We ran r2SCAN on Ba5In (P4/mmm, No. 123) (uniaxially strained by +2% along [100]) and found that its DOS near EF (about ±0.2 eV) is 1.446 states/eV per atom, its ΔE vs. the undeformed cell is 1.162 meV/atom and its applied uniaxial stress (σ > 0 for tension) is 0.380 GPa.

We ran r2SCANh on CaSnN2 (P4/nmm, No. 129) and found that its computed band gap is 1.56 eV. Measurements on CaSnN2 (R-3m) find a band gap of 2.3 eV (UV-vis diffuse reflectance).

When ordered ZnS0.625Se0.25Te0.125 (P3m1, No. 156) (biaxially strained by -0.75% in the (0001) plane) is calculated with HSE06, the onset of the high-absorption region (α ≥ 10/μm) is 3.957 eV, the spectral reflectance at 589 nm is 18.73 %, the refractive index at 589 nm is 2.526, the extinction coefficient k at 589 nm is 0.009, the refractive index at 193 nm is 3.071 and the extinction coefficient k at 193 nm is 1.803.

When ZrTiIr6 (Fm-3m) is calculated with PBEsol, the volume per atom is 14.7 Å^3/atom.

We ran r2SCAN on Fe2Si (P4/mmm) (spins ferromagnetic) and found that its DOS near EF (about ±0.4 eV) is 0.526 states/eV per atom, its spin polarization P close to the Fermi level is -36.34 % and its max. atomic spin moment ms is 2.803 μB.

We ran N12-SX on PbBi2Te2Se2 (P2/m, No. 10) (+3% uniaxial deformation along [100], cell otherwise fixed) and found that its computed band gap is 0.86 eV.

We ran PBEsol on ZrV5 (Cmmm) and found that its minimum optical phonon frequency ω_min at the Γ point (imaginary modes negative) is 58.90 1/cm.

When Pt2Co3In3 (P-62m, No. 189) is calculated with optPBE-vdW, the computed band gap is 0.00 eV.

We ran PET-OMat-S (machine-learned potential) on WRuCo4 (F-43m, No. 216) and found that its formation energy per atom is 0.05 eV/atom.

We ran r2SCAN+rVV10 on Ca2MnBr6 (R-3, No. 148) and found that its total magnetic moment per atom is 0.56 Bohr magnetons per atom.

When AcRuCoO6 (P312, No. 149) is calculated with r2SCAN, the formation energy per atom is -1.93 eV/atom.

When VSn3S7Se (P3m1, No. 156) is calculated with HSE06, the max. atomic spin moment ms is 1.254 μB.

When P4Te3 (R-3m) is calculated with HSE06 (remark: doubtful: it includes the strain energy of another functional's geometry), the formation energy per atom is 0.32 eV/atom.

When Ba3Mg6Pt3Ag2Au (Fmm2, No. 42) (biaxially strained by +3% in the (010) plane) is calculated with r2SCAN, the volume per atom is 25.1 Å^3/atom.

When Mo3Ag (Pm-3n) (on the lattice of Mo3Ir) is calculated with LDA, the DOS near EF (about ±0.2 eV) is 0.775 states/eV per atom.

We ran EAM (force field) on Ag3Cu5 (Cm, No. 8) and found that its volume per atom is 14.3 Å^3/atom.

We ran HSE06 on ordered Sb3Te0.5Se1.5 (Pm, No. 6) and found that its computed band gap is 0.00 eV.

When Zr3AlN (Cmcm, No. 63) is calculated with PBEsol, the DOS near EF (about ±0.2 eV) is 0.626 states/eV per atom.

When V3Mn3Ge2 (Pmm2, No. 25) is calculated with PBEsol, the formation energy per atom is -0.35 eV/atom.

When ordered In0.5Al0.5S (Cm, No. 8) (in the InAlSe2 lattice) is calculated with PBEsol, the VRH shear modulus G is 6.35 GPa, the E_VRH is 14.88 GPa, the isotropic Poisson ratio (VRH) is 0.172, the longitudinal sound speed in the polycrystalline material is 2.198 km s⁻¹ and the polycrystalline transverse sound velocity is 1.383 km s⁻¹.

We ran HSE06+D3 on HI3 (P21/m, No. 11) and found that its min. I–1NN distance is 1.615 angstrom and its largest I–ligand distance in the first coordination shell is 3.393 angstrom.

When YZrTaO6 (P-31c) is calculated with PBEsol, the elastic constant C33 is 165.5 GPa, the elastic constant C44 is 79.68 GPa, the isotropic Poisson ratio (VRH) is 0.296, the longitudinal sound speed in the polycrystalline material is 6.314 km s⁻¹, the polycrystalline transverse sound velocity is 3.399 km s⁻¹ and the elastic-constant Debye temperature TD is 479.3 K.

When Ti4RuCo4Ni (P4/mmm, No. 123) is calculated with PET-OMat-S (machine-learned potential), the volume per atom is 13.0 Å^3/atom.

We ran r2SCAN on BaAg2SiSe2Te2 (Fmm2, No. 42) (uniaxially strained by +3% along [001]) and found that its computed smallest direct gap is 1.053 eV.

We ran SG4 on C4Se6 (P21/c, No. 14) (pressurized to 4 GPa) (remark: doubtful) and found that its effective mass of electrons is 1.13 m₀.

We ran r2SCAN on HfTiFe3Sb2 (R3m, No. 160) and found that its mh* (harmonic average over directions) is 0.620 m₀ and its median of the optical transition energies is 2.501 eV.

When YInI (P-3m1, No. 164) is calculated with HSE06+D3(BJ), the DOS near EF (about ±0.2 eV) is 0.075 states/eV per atom.

When ordered CdBeSe0.5Te1.5 (P3m1, No. 156) is calculated with HSE06, the formation energy per atom is -0.44 eV/atom.

When full-Heusler TiFe2Si is calculated with OFR2, the formation energy per atom is -0.70 eV/atom.

We ran PBEsol+D3(BJ) on tetragonal CHN (I4mm, No. 107) (pressurized to 1 GPa) (remark: doubtful) and found that its effective mass of electrons is 1.20 m₀.

We ran PET-MAD-S 1.6 (machine-learned potential) on PbGe10C3 (Imm2, No. 44) (remark: without LO-TO splitting) and found that its highest-frequency Γ mode without LO–TO splitting is 708 1/cm.

We ran PBEsol on Rh5Ni2 (I4/mmm, No. 139) (pressurized to 2 GPa) and found that its cell length a is 2.651 angstrom, its c-axis lattice parameter is 25.01 angstrom, its theoretical density is 11.94 g/cm^3 and its average nearest-neighbor distance is 2.553 angstrom.